With HSE06 hybrid DFT, we obtain for monoclinic GaIn3Ca2Te8 (space group Pm, No. 6) a theoretical band gap of 1.40 eV.
With GGA-PBEsol, we obtain for Tl2SBr6 (space group Fm-3m) a theoretical band gap of 1.09 eV.
Calculations on Si2CGe (space group P63mc) with N12 yield a formation energy of 0.37 eV/atom.
Calculations on hexagonal HfSiO4 (space group P6_3mc, No. 186) with HSE06 hybrid DFT yield a theoretical smallest direct gap of 6.306 eV.
Calculations on YHfPt4Al2 (space group P-6m2) with HSE06 hybrid DFT (remark: doubtful: it includes the strain energy of another functional's geometry) yield a formation energy of -1.32 eV/atom.
Calculations on Cu3AsS4 (space group P-43m) with PET-MAD-S 1.6 (machine-learned potential) yield a volume of 18.2 Å³/atom. In the lab, Cu3AsS4 (Pmn21) shows a volume of 18.27 Å³/atom (diffraction).
With HSE06 hybrid DFT, we obtain for Sr2AuCu (space group Fm-3m) a density of states within about 0.2 eV of the Fermi level of 0.726 states/eV per atom, a mean Fermi velocity of 6.207 10⁵ m/s, a shear modulus (Hill average) of 15.52 GPa, a Young's modulus (Hill average) of 39.86 GPa, an elastic constant C11 of 53.59 GPa and an elastic constant C12 of 19.40 GPa.
Calculations on tetragonal ZrK2Br5I (space group I4mm, No. 107) with GGA-PBEsol (remark: doubtful) yield an electron effective mass of 1.29 m_e.